Calculated properties

According to r2SCAN meta-GGA, the (10-17) surface of Cu4SnP10 (R3m) (remark: perhaps lowered by a distortion) has a surface energy γ of 0.85 J/m^2.
According to r2SCAN+rVV10, the (100) surface of ThTaN3 (#62) has a surface energy γ of 1.76 J/m^2.
At the r2SCAN meta-GGA level, the (01-12) surface of K3ScV2O8 (P-3m1) shows a surface energy γ of 0.52 J/m^2.
At the r2SCAN meta-GGA level, a neutral Se vacancy in Ag2ZnSiSe4 (I-4) (Se-rich) shows a defect formation enthalpy ΔH_f of 2.32 eV.
According to r2SCAN+U, the (010) surface of CaMn3(P2O7)2 (#14) has an ionization energy of 7.25 eV.
According to r2SCAN+rVV10, Co6C13O12S2 (Cc) has a formation energy per atom of -0.56 eV atom⁻¹.
At the r2SCAN meta-GGA level, CaNi2Ge (#194) shows a net magnetization of 0.00 μB/atom.
According to an optimally tuned hybrid with spin-orbit coupling, Ag3TaS4 (P-43m) has a computed energy band gap of 3.27 eV.
At the GW (G0W0 from HSE06) level, ScInSe2 (R-3m) (start: HSE06) shows a computed energy band gap of 0.89 eV.
At the r2SCAN meta-GGA level, Sc3Fe3InGa8 (Pm-3m) shows a shear modulus μ of 55 GPa and a modulus of elasticity of 139 GPa.
At the r2SCAN meta-GGA level, the (11-20) surface of CsBiF6 (#148) shows a surface energy γ of 0.11 J/m^2.
According to r2SCAN meta-GGA, YNi2Al3 (#63) has a computed energy band gap of 0.00 eV.
At the r2SCAN meta-GGA level, the (110) surface of LaAsO3 (#11) shows a surface energy γ of 0.59 J/m^2.
According to r2SCAN meta-GGA, CsIO3 (R3m) has a cell volume per atom of 20.6 Å³ per atom. When it is measured, the volume is 20.37 Å³/atom (296 K, diffraction).
At the r2SCAN meta-GGA level, the (112) surface of Ba3Ag4Cd4 (#71) shows a surface energy γ of 0.54 J/m^2.
According to r2SCAN meta-GGA, the (111) surface of Mn2Pt6B (Fm-3m) has a surface energy γ of 1.74 J/m^2.
According to r2SCAN meta-GGA, ErRh3Zn2 (#164) has a cell volume per atom of 15.0 Å³ per atom.
According to r2SCAN meta-GGA, Ta4GaB (P4/nbm) has a cell volume per atom of 15.2 Å³ per atom.
According to r2SCAN meta-GGA, the (411) surface of Ta4VGe3 (#140) has an electron work function of 4.14 eV.
According to r2SCAN meta-GGA, EuLu2O4 (#62) (remark: the magnetic order is undecided) has a net magnetization of 0.00 μB/atom. As measured, it has a saturation moment per atom of 1 μB (powder, in a saturating field, 1.8 K, SQUID magnetization to 5 T).
At the r2SCAN meta-GGA level, KSrVO4 (#19) shows a formation energy per atom of -2.88 eV atom⁻¹.
According to r2SCAN+rVV10, SrCdGeS4 (#40) has a shear modulus μ of 22 GPa and a modulus of elasticity of 57 GPa.
According to G0W0 from r2SCAN (with r2SCAN's spin-orbit coupling added), Mg2ZnTe3 (#9) has a computed E_g^dir (G0W0+SOC) of 3.28 eV and a computed energy difference between the lowest direct and fundamental quasiparticle gaps (G₀W₀ including spin–orbit coupling) of 0.00 eV.
According to BEEF-vdW, on RPBE's structures, the (0001) surface of NaZnGe (#187) (slab: large) (remark: relaxed again to a c axis 7% longer than its try's) has a ΔE_ads of H* (DFT, BEEF-vdW) of 0.10 eV, a ΔE_CO* (BEEF-vdW) of -0.29 eV and a BEEF-vdW adsorption energy difference E_ads(H) − E_ads(CO) of 0.39 eV.
At the r2SCAN meta-GGA level, La3MgAl2 (#164) shows a √⟨v_F²⟩ of 2.68 10⁵ m/s, an a-axis plasma frequency of 2.05 eV, an ω_p,b of 2.05 eV and an ω_p (E ∥ c) of 1.79 eV.
According to r2SCAN+rVV10, Ga3SiCN3 (#156) has a B_0 of 208 GPa.
According to HSEsol, CsScP2S7 (C2) has a cell volume per atom of 26.3 Å³ per atom.
According to r2SCAN meta-GGA, the (102) surface of DyPd4Si3 (#123) has a r2SCAN E_ads(CH4, molecular) of -0.22 eV.
At the r2SCAN+rVV10 level, Zr5Sb3 (#193) (remark: the magnetic order is undecided) shows a net magnetization of 0.16 μB/atom.
At the r2SCAN+rVV10 level, Nb2Fe3Co (#194) shows a Wulff shape elongation of 1.02, a degree of flatness of the equilibrium particle shape of 1, a Wulff area fraction of the main facet family of 30 %, a surface energy weighted by Wulff facet area fractions of 2.97 J/m^2, an E_f of a 5 nm nanoparticle of 0.259 eV atom⁻¹ and a Wulff crystal sphericity of 0.98.
According to r2SCAN+rVV10, Ho4Se3 (#166) has a B_0 of 77 GPa.
According to r2SCAN+U, TiMo7(P2O7)8 (#2) has a net magnetization of 0.17 μB/atom.